{"formula": "Ge3Si", "sg": "No. 115", "xc": "MACE-MPA-0 (machine-learned potential)", "average volume per atom [Å³/atom]": 22.4}
{"formula": "LaRbO2", "sg": "No. 166", "case": "at 10 GPa", "xc": "HSE06+D3(BJ)", "calculated band gap Eg [eV]": 2.16}
{"formula": "Ba3MnNiO6", "sg": "No. 15", "xc": "r²SCAN", "net magnetic moment μ [μ_B/atom]": 0.45}
{"formula": "CsSnClI2", "sg": "No. 123", "xc": "GGA-PBE", "orientationally averaged effective hole mass (harmonic average) [m_e]": 0.062}
{"formula": "YLuAl2O6", "sg": "No. 164", "xc": "r²SCAN", "remark": "doubtful: it includes the strain energy of another functional's geometry", "formation energy per atom [eV atom⁻¹]": -3.64}
{"formula": "BaSrHf2O6", "sg": "No. 123", "case": "P4/mmm order with 67% unlike pairs", "xc": "PBE0@PBE", "calculated band gap Eg [eV]": 6.02}
{"formula": "Sr3ZrRuO7", "sg": "No. 107", "xc": "SevenNet-l3i5 (machine-learned potential)", "bulk elastic modulus [GPa]": 134}
{"formula": "TiTaMo4", "sg": "No. 38", "xc": "GGA-PBE", "unit-cell edge length a [Å]": 4.489, "lattice constant b [Å]": 3.188, "c [Å]": 13.55, "crystallographic density Dx [g/cm^3]": 10.50, "mean distance to the closest neighbouring atom [Å]": 2.722, "shortest Ti–neighbor distance in the first coordination shell [Å]": 2.704}
{"formula": "cubic perovskite SrTiO3", "case": "-0.8% biaxial strain in the (001) plane", "xc": "GW (G₀W₀@PBE)", "calculated direct band gap [eV]": 3.615, "lab value": "unstrained SrTiO3 (perovskite, Pm-3m): smallest direct gap = 3.75 eV (ellipsometry)"}
{"formula": "MnPt5Ni6", "sg": "No. 123", "case": "+2% biaxial strain in the (001) plane, other dimensions held", "xc": "r²SCAN", "density of electronic states g(E) within roughly 0.4 eV on either side of the Fermi level [states/eV per atom]": 0.958, "spin polarisation in the vicinity of the Fermi level [%]": -58.11, "highest spin moment of any atom [Bohr magnetons]": 3.823, "E(ε) − E(0) [meV per atom]": 14.72, "direction-averaged in-plane stress σip (positive for tension) [GPa]": 8.672}
{"formula": "La2Zn17", "sg": "R-3m", "case": "+0.75% uniaxial strain along [1-100]", "xc": "PET-OMat-S (machine-learned potential)", "E(ε) − E(0) [meV per atom]": 0.319, "uniaxial stress σ (positive in tension) [GPa]": 0.792}
{"formula": "ScInN2", "sg": "R-3m", "case": "+1.5% uniaxial strain along [0001], other dimensions held", "xc": "GW (G₀W₀@PBE)", "calculated band gap Eg [eV]": 2.47}
{"formula": "HfNb2N3", "sg": "No. 164", "xc": "GGA-PBE", "remark": "doubtful: it includes the strain energy of another functional's geometry", "formation energy per atom [eV atom⁻¹]": -1.33}
{"formula": "SrYCoO4", "sg": "Cmcm", "case": "Amm2 order with 78% unlike pairs", "xc": "GGA-PBEsol", "remark": "doubtful", "spin polarisation in the vicinity of the Fermi level [%]": -52.38, "highest spin moment of any atom [Bohr magnetons]": 0.761}
{"formula": "MgY4ScIr2", "sg": "No. 166", "xc": "PET-OMat-S (machine-learned potential)", "formation energy per atom [eV atom⁻¹]": -0.35}
{"formula": "SiSn", "sg": "R3m", "case": "-1.5% uniaxial strain along [11-20]", "xc": "MACE-MPA-0 (machine-learned potential)", "average volume per atom [Å³/atom]": 27.3}